[derived from AMSET without the carriers' screening of phonons (r²SCAN's bands fitted to HSE06's, with spin-orbit coupling), and from the phonons' Boltzmann equation (r²SCAN+rVV10)] Cd2MgS3 (space group #44): figure of merit zT at 900 K and optimal electron doping, with κ_l scaled from its 300 K value = 0.152
[HSE06, on the structure from r²SCAN+U] FeGeSbO6 (space group P42nm): high-frequency relative permittivity = 4.40
[HSE06] delafossite silver gallium oxide (space group #166): calculated min. direct gap = 3.42 eV, calculated SOC-corrected band gap = 2.01 eV [measured: band gap 2.5 eV (3-layer polytype, powder, diffuse reflectance); AgGaO2 (Pna21): band gap 2.19 eV (powder)]
[r²SCAN+U] SrV3O8 (space group C2/m): rigidity modulus = 36 GPa, Young's modulus = 90 GPa
[Boltzmann equation in PBEsol] chalcopyrite silver aluminum telluride, temperature: 300, grain: 20: mean κ_L at room temperature (BTE, PBEsol) = 2.13 W/mK, smallest principal value of the PBEsol BTE lattice thermal conductivity tensor at room temperature = 2.04 W/mK, PBEsol-BTE phonon thermal conductivity anisotropy factor (maximum/minimum) at room temperature = 1.07, mean frequency-normalised phonon broadening at room temperature from Boltzmann transport with the PBEsol functional = 2.32 %, coherence fraction κ_C/κ_L at room temperature (PBEsol, BTE) = 3.80 %, average lattice thermal conductivity for a grain size of 20 nm at room temperature (BTE, PBEsol) = 0.752 W/mK
[r2SCAN] ScFeCo2 (space group R-3m), (01-15) surface: work function φ = 3.78 eV
[r2SCAN] MnErSi (space group #62): rigidity modulus = 61 GPa, Young's modulus = 148 GPa
[r2SCAN] In3Se2 (space group R-3m): volume = 28.5 Å3/atom
[r2SCAN] GaFe6 (space group #166): formation energy from the elements = -0.07 eV per atom
[Boltzmann equation in the hybrid HSE06] CrLaSbO6 (space group #9) (remark: without scattering by spins): κ_L,max/κ_L,min at room temperature (HSE06, BTE) = 1.23, lowest directional lattice thermal conductivity at room temperature from the Boltzmann transport equation with HSE06 = 3.76 W/mK, κ_l,avg (HSE06, T = 300 K) = 4.25 W/mK
[Boltzmann equation in r²SCAN] hexagonal GaYO3 (space group #185): off-diagonal share of the lattice thermal conductivity at room temperature from r2SCAN Boltzmann transport = 7.00 %, κ_ph anisotropy ratio (max/min, 300 K, r2SCAN-BTE) = 1.54, lowest principal lattice thermal conductivity at room temperature from the phonon Boltzmann equation with r2SCAN force constants = 9.53 W/mK, average relative linewidth ⟨Γ/ω⟩ at room temperature from the r2SCAN phonon Boltzmann equation = 2.80 %, orientation-averaged phonon thermal conductivity at room temperature from r²SCAN Boltzmann transport calculations = 11.24 W/mK, r2SCAN orientationally averaged lattice thermal conductivity κ_lat for 20 nm grains at room temperature = 3.31 W/mK
[Boltzmann equation in r²SCAN+rVV10, with Mg's mass set to 40.1] Zn2MgAs2 (space group #164), temperature: 300, mass of: Mg, mass: 40.1: wave-like tunneling fraction of the lattice thermal conductivity at room temperature from the Boltzmann transport equation in r2SCAN with the mass of one element altered = 9.42 %, r2SCAN BTE 4ph share of heat-carrying phonon scattering at room temperature with mass substitution on one element = 11.1 %, mean free path above which phonons carry half of the heat at room temperature (Boltzmann transport equation, r²SCAN, altered mass for one element) = 14.9 nm, BTE-calculated LTC along the a axis at room temperature using r2SCAN with one element assigned a different mass = 2.92 W/mK, κ_l,b (300 K, BTE, r2SCAN, mass substitution on one element) = 2.92 W/mK, c-axis lattice thermal conductivity at room temperature from the Boltzmann transport equation in r2SCAN with the atomic mass of one element altered = 2.07 W/mK
[r²SCAN+rVV10] CdCu2PbTe3S (10-1) surface (space group #8): surface energy γ = 0.42 J m-2
[r2SCAN] Mo3MgK4O12 (space group #2): compression modulus = 27 GPa
[r²SCAN+rVV10, for the best-conducting or the mean polarisation] Sc5GeTe4 (space group #87) (remark: above a zero of ε1 at 1.23 eV that is too damped to count): energy of the first plasmon for the polarisation of highest conductivity or averaged over polarisations = 17.00 eV
[r2SCAN] ScInTe3 (space group Cmc21): volume = 34.4 Å3/atom
[r²SCAN, with independent particles] SrPd4Ag8 (space group I4/mmm): 365 nm k value of the film = 2.25, n_film(365 nm) = 1.61
[r2SCAN] ScY3O6 (space group #206): formation energy from the elements = -3.84 eV per atom
[r2SCAN] InCd6Sr2 (20-21) surface (space group #164): surface energy γ = 0.63 J m-2
[Boltzmann equation in PBEsol] Ga3Ba3N5 (space group #15), temperature: 300: mean frequency-normalised phonon broadening at room temperature from Boltzmann transport with the PBEsol functional = 2.49 %, coherence fraction κ_C/κ_L at room temperature (PBEsol, BTE) = 28.84 %
[r2SCAN] Al2Si2O7 (space group #14): net magnetization = 0.00 μ_B/atom
[r2SCAN] TaDyN2 (010) surface (space group #62): surface energy γ = 2.18 J m-2
[HSE06+D3] ZnInAsTe (space group R3m): net magnetization = 0.00 μ_B/atom
[r2SCAN] CsKTiO3 (space group C2/c): formation energy from the elements = -2.62 eV per atom
[HSE06] CrNaCs2Cl6 (space group #225): formation energy from the elements = -1.87 eV per atom
[r2SCAN] GaFe (space group #166): net magnetization = 1.18 μ_B/atom
[r2SCAN] Ni3Hf2P3 (100) surface (space group #62), nonmagnetic calculation: work function φ = 3.79 eV
[r2SCAN] Ni6GaAs (space group Fm-3m): volume = 11.1 Å3/atom
[HSE06, with r²SCAN's spin-orbit correction] InBi3Se6 (space group #160): calculated photodiode E_g = 0.37 eV
[a calculation of effective masses (r²SCAN on HSE06's structure, without spin-orbit coupling)] yavapaiite-type SrGeP2O8 (space group #12): abs(E_c↑ − E_c↓) = 0.00 eV, energy separation to the next conduction band at the CBM = 1.89 eV, smallest energy separation to the next band among states near the valence band maximum = 0.17 eV, minimum eigenvalue of the hole effective-mass tensor = 1.37 m0, highest hole effective mass in any crystal direction = 26.04 m0, splitting between the spin-up and spin-down valence band maxima = 0.00 eV
[HSE06] NaBeAs (space group P63/mmc): formation energy from the elements = -0.48 eV per atom
[r²SCAN+rVV10] Rh2GeAs (space group Pmc21): rigidity modulus = 87 GPa, Young's modulus = 227 GPa